According to r2SCAN, the (130) surface plane of Ag5Cd5Sr2 in Cmmm, no. 65 has a surface energy of 0.75 J/m2.
According to r2SCAN, B2O6SrTi in R-3, no. 148 has a bulk modulus of 120 GPa.
At the r2SCAN level, O12Sc4Ti3 in P-1, no. 2 shows an electronic permittivity by r2SCAN of 5.36.
According to r2SCAN, PbUO4 in Pbcm has a volume of 15.3 Å³/atom.
At the HSEsol level, Ge4SeTe3 in R3m, no. 160 shows a volume of 25.6 Å³/atom.
According to HSE06, BaGa2SiSe6 in P1 has a lattice thermal conductivity along a at 300 K by the Boltzmann equation in HSE06 of 0.57 W/(m K), a lattice thermal conductivity along b at 300 K by the Boltzmann equation in HSE06 of 0.60 W/(m K), a lattice thermal conductivity along c at 300 K by the Boltzmann equation in HSE06 of 0.56 W/(m K), a free path beyond which half of the heat is carried at 300 K by the Boltzmann equation in HSE06 of 11.4 nm, a mean lattice thermal conductivity with one isotope of each element at 300 K by the Boltzmann equation in HSE06 of 0.60 W/(m K) and a share of the heat-carrying phonons' scattering that is by four-phonon collisions at 300 K by the Boltzmann equation in HSE06 of 15.1 %.
At the r2SCANh level, Ba8Nb4O24Ti3 in P-3m1, no. 164 shows a net moment of 0.00 μB/atom.
According to r2SCAN, PtTa in Pmma, no. 51 has a bulk modulus of 263 GPa.
At the r2SCAN level, the (110) surface plane of Bi4HfTi4 in I4/m, no. 87 shows a surface energy of 0.45 J/m2.
According to HSE06, K3O6SbSr2 in C2/m, no. 12 has a lattice thermal conductivity in its best direction at 300 K by the Boltzmann equation in HSE06 of 4.53 W/(m K).
At the r2SCAN level, the (112) surface plane of CuGa7Sr2 in P-4m2, no. 115 shows a work function of 3.76 eV.
At the r2SCAN level, AgF5Mg2 in Cmcm, no. 63 shows a volume of 13.7 Å³/atom.
According to r2SCAN, ZrTi2N4 in Cmcm has a free path beyond which half of the heat is carried at 300 K by the Boltzmann equation in r2SCAN of 8.4 nm and a share of the heat-carrying phonons' scattering that is by four-phonon collisions at 300 K by the Boltzmann equation in r2SCAN of 16.7 %.
According to r2SCAN, AgF12Hg6 in R-3, no. 148 has a net moment of 0.00 μB/atom.
According to HSE06, Al4As4SeZn in R3m, no. 160 has a theoretical band gap of 2.14 eV.
According to r2SCAN, the (01-12) surface plane of delafossite silver indium oxide has an ionization energy of 5.49 eV.
At the r2SCAN level, NbVW2 in Immm, no. 71 shows a bulk modulus of 248 GPa.
According to r2SCAN, Reuss's bound at 300 K, BaLa2O4 in Pnma has a Reuss bulk modulus at 300 K by r2SCAN of 84.1 GPa.
According to HSE06+D3, tetraarsenic triselenide (As4Se3) in Pnma, no. 62 has an energy of formation of -0.03 eV/atom.
At the r2SCAN level, N3NaTi2 in P-3m1, no. 164 shows a theoretical least direct gap of 1.69 eV.
At the Boltzmann equation in r2SCAN+U level, CrMnO12P3Ti in R3c, no. 161 shows a share of the lattice thermal conductivity that is tunnelling between modes at 300 K by the Boltzmann equation in r2SCAN+U of 24.36 % and a mean width of the phonons, as a share of their frequency, in r2SCAN+U at 300 K of 2.7 %.
According to r2SCAN, CMg2Mn6N in P4/mmm, no. 123 has a density of 5.03 g/cm³, an energy above competing phases of 91 meV/atom, a cohesive energy of 3.70 eV/atom and a states at Fermi level of 0.34 per eV per atom.
According to r2SCAN, K5Bi2Sb2 in C2/m has a net moment of 0.00 μB/atom.
According to r2SCAN, CoF5Tl2 in P4/mmm, no. 123 has a net moment of 0.00 μB/atom.
At the Boltzmann equation in r2SCAN+rVV10 level, Ag2GeMgS4 in I-4, no. 82 shows a share of the lattice thermal conductivity that is tunnelling between modes at 300 K by the Boltzmann equation in r2SCAN of 27.20 %, a ratio of the best direction's lattice thermal conductivity to the worst's at 300 K by the Boltzmann equation in r2SCAN of 1.22, a lattice thermal conductivity in its worst direction at 300 K by the Boltzmann equation in r2SCAN of 0.51 W/(m K), a mean width of the phonons, as a share of their frequency, at 300 K by the Boltzmann equation in r2SCAN of 5.51 % and a mean lattice thermal conductivity at 300 K by the Boltzmann equation in r2SCAN of 0.58 W/(m K).
According to r2SCAN, Y4TeSe3 in P63/mmc has a density of 5.93 g/cm³, an energy above competing phases of 6 meV/atom, a cohesive energy of 5.20 eV/atom and a states at Fermi level of 0.38 per eV per atom.
At the HSE06 level, Cd2MgTe4Zn in I-4, no. 82 shows an energy of formation of -0.71 eV/atom.
At the HSE06 level, dysprosium vanadate (DyVO4) in I4_1/a, no. 88 (remark: 4f levels left out) shows a theoretical least direct gap of 4.36 eV and a theoretical band gap with spin-orbit coupling of 4.35 eV. When DyVO4 (I41/amd) is measured, the band gap is 3.65 eV (powder, diffuse reflectance) and the optical gap is 3.72 eV (roughly, at an unstated temperature, by diffuse reflectance, on a polycrystal).
At the Boltzmann equation in r2SCAN, with Mg's mass set to 65.4 level, Mg4SSe2Te in I-42m, no. 121 (temperature: 300, mass of: Mg, mass: 65.4) shows a share of the lattice thermal conductivity that is tunnelling between modes at 300 K by the Boltzmann equation in r2SCAN, with one element's mass changed of 1.34 %, a share of the heat-carrying phonons' scattering that is by four-phonon collisions at 300 K by the Boltzmann equation in r2SCAN, with one element's mass changed of 11.1 %, a free path beyond which half of the heat is carried at 300 K by the Boltzmann equation in r2SCAN, with one element's mass changed of 99.0 nm, a lattice thermal conductivity along a at 300 K by the Boltzmann equation in r2SCAN, with one element's mass changed of 8.89 W/(m K), a lattice thermal conductivity along b at 300 K by the Boltzmann equation in r2SCAN, with one element's mass changed of 8.89 W/(m K) and a lattice thermal conductivity along c at 300 K by the Boltzmann equation in r2SCAN, with one element's mass changed of 8.66 W/(m K).
At the r2SCAN+rVV10 level, Ba2ZnP2 in Ibam shows a density of 4.73 g/cm³, an energy above competing phases of -46 meV/atom and a cohesive energy of 3.76 eV/atom.
According to r2SCAN+rVV10, the (001) surface plane of Ag2BeS4Sn in I-42m, no. 121 has a surface energy of 0.69 J/m2.
At the r2SCAN level, NSn3Zr5 in P6_3/mcm, no. 193 shows a phonon-limited resistivity at 300 K of 79.7 μΩ cm.